crystal  symmetry  system  functional  remark  result  experiment
TaWN2  Pmm2  -0.5% biaxial strain in the (010) plane  PBE  -  density of states within about 0.2 eV of the Fermi level 0.386 states/eV per atom; mean Fermi velocity 5.131 10⁵ m/s  -
SrCaSn2O6  Fm-3m  -  PBEsol  -  formation energy -2.18 eV per atom  -
VSn2S6  P-3m1  -  r²SCAN  -  magnetic moment 0.11 μB per atom  -
NaAuC2N2  R-3  at 5 GPa  SevenNet-l3i5 (machine-learned potential)  -  volume 15.3 Å³ per atom  -
Hf2GeSiO8  I-4  -  MACE-MPA-0 (machine-learned potential)  -  volume 10.3 Å³ per atom  -
CaH2O2  P-3m1  -  PBE+D3(BJ)  -  lowest optical phonon at the zone centre (negative if imaginary) 249.8 cm⁻¹; mean electronic relative permittivity 2.734; long-wavelength refractive index (mean over directions) 1.653  refractive index = 1.575 (portlandite, at 589 nm)
GaAl2NAs2  P3m1  -  PBE  -  elastic constant C44 35.56 GPa; Poisson's ratio (Hill average) 0.327; Vickers hardness (empirical estimate) 4.764 GPa; longitudinal speed of sound in a polycrystal 5.414 km/s; transverse speed of sound in a polycrystal 2.745 km/s; elastic Debye temperature 343.3 K  -
W  Fm-3m  -  vdW-DF  -  volume 16.8 Å³ per atom  W (Im-3m): volume = 15.85 Å³/atom (diffraction)
Hf2ZrTiN4Br4  -  sheet, +2.25% biaxial strain in its plane  LDA  doubtful  ionization energy 6.68 eV  -
PdPtTe2  C2/m  -  LDA  -  density of states within about 0.2 eV of the Fermi level 0.523 states/eV per atom  -
WC-type niobium nitride  -  at 4 GPa  PBEsol  -  lattice constant a 2.922 Å; lattice constant c 2.846 Å; density 8.439 g/cm³; mean distance to the nearest neighbour 2.207 Å; shortest distance from N to its first shell of neighbours 2.207 Å; longest distance from N to its first shell of neighbours 2.207 Å  NbN (WC type, P-6m2) at ambient pressure: a = 2.95 Å (Nb-rich limit of homogeneity range); NbN (fcc, Fm-3m) at ambient pressure: density = 8.41 g/cm³ (from lattice parameter)
ordered Nb0.5Ta0.5C  P4/mmm  -  PET-OMat-S (machine-learned potential)  -  elastic constant C44 130.4 GPa; Poisson's ratio (Hill average) 0.266; longitudinal speed of sound in a polycrystal 6.921 km/s; transverse speed of sound in a polycrystal 3.910 km/s; elastic Debye temperature 576.6 K  -
ThPtPb  P-62m  on the lattice of ThCoPb  AM05  -  density of states within about 0.2 eV of the Fermi level 0.903 states/eV per atom  -
SnSi2Ge3  I-4m2  -1.5% biaxial strain in the (001) plane  GFN1-xTB (tight binding)  -  volume 24.2 Å³ per atom  -
rutile titanium dioxide  P42/mnm  +1.5% biaxial strain in the (001) plane, other dimensions held  GFN1-xTB (tight binding)  -  hole mass (harmonic mean over directions) 0.882 m_e; energy relative to the unstrained cell 3.662 meV/atom; mean in-plane stress, positive in tension 4.020 GPa  unstrained TiO2 (anatase, I41/amd): hole mass = 0.8 m_e (298 K)
Sb2Te3 (antimony telluride)  -  free-standing 2D crystal  HSE06@PBE  -  theoretical band gap 1.03 eV  -
Ge5SiN8  I-4  +3% biaxial strain in the (001) plane  PBE  -  strain normal to the (001) plane -3.087 %  -
ordered SnS0.5Se0.5  -  free-standing 2D crystal  PBEsol  -  lowest optical phonon at the zone centre (negative if imaginary) 43.07 cm⁻¹  -
Li4SiGeO6  Cm  +2.4% uniaxial strain along [001]  GLLB-SC  doubtful: the differences between the cells may be largely numerical noise or rounding  hole mass (harmonic mean over directions) 3.676 m_e  -
ordered ZnSe0.2Te0.8  R3m  -  PBE+D3  -  volume 28.1 Å³ per atom  -
PdFe  Pm-3m  on the lattice of CoFe  PBEsol  without LO-TO splitting  highest zone-center phonon 281 cm⁻¹  -
Y3Sc2InN6  Cm  -0.75% biaxial strain in the (010) plane  PBEsol  -  longest distance from In to its first shell of neighbours 2.454 Å; strain normal to the (010) plane 0.427 %  -
Chevrel-phase Mo6TlSe8  -  -  r²SCAN  -  density of states within about 0.4 eV of the Fermi level 0.451 states/eV per atom  -
ordered Hf0.5Zr0.5O2  Pmmn  -1% biaxial strain in the (001) plane  PBEsol  -  lattice constant a 3.533 Å; lattice constant b 3.534 Å; lattice constant c 10.36 Å; density 8.573 g/cm³; mean distance to the nearest neighbour 2.057 Å; shortest distance from Zr to its first shell of neighbours 2.062 Å  -
NaLaSn2O6  P4/mmm  at 12 GPa  PBE  -  shear modulus (Hill average) 83.08 GPa; Young's modulus (Hill average) 219.1 GPa; elastic constant C11 366.6 GPa; elastic constant C12 103.2 GPa; elastic constant C13 128.4 GPa  -
PtMn  P4/mmm  +0.5% biaxial strain in the (110) plane  optB88-vdW  not the ground state  volume 15.1 Å³ per atom  unstrained PtMn (P4/mmm): volume = 14.66 Å³/atom (diffraction)
Cu2S (copper(I) sulfide)  P43212  -1% uniaxial strain along [110]  PET-OMat-S (machine-learned potential)  -  volume 14.7 Å³ per atom  unstrained Cu2S (P43212): volume = 15.02 Å³/atom (diffraction)
2H-CuInO2  P63/mmc  +2.4% shear strain between [11-20] and [0001]  PBE  -  lowest optical phonon at the zone centre (negative if imaginary) 38.01 cm⁻¹  -
Fe2Pt3Ni3  P-4m2  -  PBEsol  -  density of states within about 0.2 eV of the Fermi level 0.814 states/eV per atom; spin polarisation near the Fermi level -55.77 %; largest spin moment on one atom 3.191 μB  -
PtSn4  Ccce  -  PBEsol  -  density of states within about 0.2 eV of the Fermi level 0.346 states/eV per atom  -
ferroelectric lithium niobate  R3c  started as R3c  PBEsol  -  density 4.673 g/cm³; mean distance to the nearest neighbour 1.917 Å; lattice constant a 5.133 Å; lattice constant c 13.81 Å; shortest distance from Nb to another atom 1.884 Å  density = 4.648 g/cm³ (single crystal, 298 K, congruent composition, Li/Nb = 0.940), a = 5.148 Å (trigonal, single crystal)
RbKCa2F6  Fm-3m  -  r²SCAN  doubtful  hole mass (harmonic mean over directions) 3.709 m_e  -